{"formula": "zinc-blende GaAs", "sg": "F-43m", "xc": "DFT-PBE", "atomic volume [Å³/atom]": 23.8, "experiment": "volume 22.59 Å³/atom (diffraction)"}
{"formula": "GaBPSb", "sg": "P3m1", "xc": "DFT-PBEsol", "atomic volume [Å³/atom]": 18.9}
{"formula": "ordered W₀.₈₇₅Mo₀.₁₂₅", "sg": "P-4m2", "xc": "DFT-PBEsol", "atomic volume [Å³/atom]": 15.9}
{"formula": "O3-RhNaO₂", "sg": "R-3m", "xc": "DFT-PBEsol", "atomic volume [Å³/atom]": 10.8, "experiment": "volume 10.75 Å³/atom (diffraction)"}
{"formula": "LaPd2", "sg": "P6/mmm", "xc": "DFT-PBEsol", "atomic volume [Å³/atom]": 21.7}
{"formula": "hexagonal diamond Si", "sg": "P6₃/mmc", "case": "pressurized to 2 GPa", "xc": "Tersoff (force field)", "atomic volume [Å³/atom]": 19.6, "experiment": "Si (Fd-3m) at ambient pressure: volume 20.02 Å³/atom (diffraction)"}
{"formula": "AlSb", "xc": "DFT-PBEsol", "atomic volume [Å³/atom]": 29.2, "experiment": "volume 28.86 Å³/atom (diffraction)"}
{"formula": "wurtzite CuI", "xc": "GFN1-xTB (tight binding)", "atomic volume [Å³/atom]": 29.7, "experiment": "volume 28.51 Å³/atom (diffraction)"}
{"formula": "SnCo", "sg": "Pm-3m", "xc": "DFT (LDA)", "atomic volume [Å³/atom]": 14.5}
{"formula": "wurtzite ZnSe", "sg": "P6₃mc", "xc": "r²SCAN+D3(BJ)", "atomic volume [Å³/atom]": 22.2, "experiment": "volume 22.39 Å³/atom (diffraction)"}
{"formula": "Ni₂LaSi₂", "sg": "I4/mmm", "xc": "DFT-PBEsol", "atomic volume [Å³/atom]": 15.9}
{"formula": "Ba2HfO4", "sg": "I4/mmm", "xc": "PET-OMAD-S (machine-learned potential)", "atomic volume [Å³/atom]": 16.4}